DFT results

| compound | space group | expt. | functional | result |
|---|---|---|---|---|
| pyrochlore Tl2Pt2O7 | - | - | HSE | calculated smallest direct band-gap energy E_g,dir 2.00 eV |
| cesium auride (CsAu) | Fm-3m | CsAu (Pm-3m): optical gap = 2.5 eV (strong excitonic absorption threshold, weaker absorption at lower energies, optical absorption) | HSE | calculated smallest direct band-gap energy E_g,dir 2.50 eV; calculated energy gap including spin-orbit interaction 2.46 eV |
| Ca4Sb2BrCl | I-4m2 | - | r²SCAN | calculated smallest direct band-gap energy E_g,dir 1.47 eV |
| sulvanite-type copper tantalum selenide | - | - | HSE | calculated smallest direct band-gap energy E_g,dir 3.02 eV |
| Cs2MgF4 | I4/mmm | - | HSE | calculated smallest direct band-gap energy E_g,dir 8.59 eV |
| arsenic oxychloride (AsOCl) | P2_1/c | - | HSE | calculated smallest direct band-gap energy E_g,dir 4.82 eV |
| La3BiO4I4 | P4mm | - | HSE | calculated smallest direct band-gap energy E_g,dir 3.81 eV |
| LaAu3O6 | R-3m | - | HSE | calculated smallest direct band-gap energy E_g,dir 3.16 eV |
| KNaBi2O6 | R3 | - | r²SCAN | calculated smallest direct band-gap energy E_g,dir 0.40 eV |
| Li2ZnF4 | P4122 | - | HSE | calculated smallest direct band-gap energy E_g,dir 7.74 eV |
| CrBrCl2 | C2/m | - | r2SCAN+rVV10 | calculated smallest direct band-gap energy E_g,dir 2.18 eV |
| Mg5OsP2H6 | R-3m | - | r²SCAN | calculated smallest direct band-gap energy E_g,dir 2.50 eV |
| Rb2Zn3S4 | Ibam | - | HSE | calculated smallest direct band-gap energy E_g,dir 3.83 eV |
| Cs3InV2O8 | P-3m1 | - | HSE | calculated smallest direct band-gap energy E_g,dir 5.10 eV |
| In4TiGe3O14 | R-3m | - | HSE | calculated smallest direct band-gap energy E_g,dir 3.11 eV |
| La2SF4 | R-3m | - | r²SCAN | calculated smallest direct band-gap energy E_g,dir 3.90 eV |
| Sr2LuTaO6 | C2/m | - | r²SCAN | calculated smallest direct band-gap energy E_g,dir 4.13 eV |
| Ag2HfCl6 | P-31m | - | r2SCAN+rVV10 | calculated smallest direct band-gap energy E_g,dir 3.14 eV |
| ordered Mg0.5Hg0.5O | R-3m | - | HSE | calculated smallest direct band-gap energy E_g,dir 3.68 eV |
| SrSeF | Cmce | - | HSE | calculated smallest direct band-gap energy E_g,dir 2.44 eV |
| RbSn2F5 | P2_1/m | - | HSE | calculated smallest direct band-gap energy E_g,dir 4.29 eV |
| Sb2Te5O16F8 | P1 | - | HSE06+D3 | calculated smallest direct band-gap energy E_g,dir 3.52 eV; ρ_calc 5.71 g cm⁻³; E_hull (compound itself excluded from the hull) 14 meV/atom |
| Ba2AlNbO6 | Fm-3m | - | r²SCAN | calculated smallest direct band-gap energy E_g,dir 3.48 eV |
| BaIn2O4 | P2/c | BaIn2O4 (monoclinic, P21/c): band gap = 2.8 eV (powder, diffuse reflectance) | HSE | calculated smallest direct band-gap energy E_g,dir 3.72 eV |
| ThTeS | P-62m | - | r2SCAN+rVV10 | calculated smallest direct band-gap energy E_g,dir 0.30 eV |
| HfNCl | R-3m | smallest direct gap = 4.0 eV (powder, optical spectroscopy) | HSE | calculated smallest direct band-gap energy E_g,dir 3.63 eV |
| Zn2HfTiN4 | Pm | - | HSE06+D3 | calculated smallest direct band-gap energy E_g,dir 2.77 eV; ρ_calc 7.76 g cm⁻³; E_hull (compound itself excluded from the hull) 25 meV/atom |
| Ca2Ni3O8 | C2/m | - | r2SCAN+U | calculated smallest direct band-gap energy E_g,dir 1.44 eV |
| VCoAs | Pnma | - | r²SCAN | calculated smallest direct band-gap energy E_g,dir 0.37 eV |
| Zn2ZrTiN4 | Pc | - | HSE06+D3 | calculated smallest direct band-gap energy E_g,dir 2.83 eV; ρ_calc 6.09 g cm⁻³; E_hull (compound itself excluded from the hull) 24 meV/atom |
| Rb3Au3Sb2 | R-3m | - | HSE | calculated smallest direct band-gap energy E_g,dir 1.70 eV |
| TlPb2Br4Cl3 | C2/m | - | r2SCAN+rVV10 | calculated smallest direct band-gap energy E_g,dir 1.91 eV |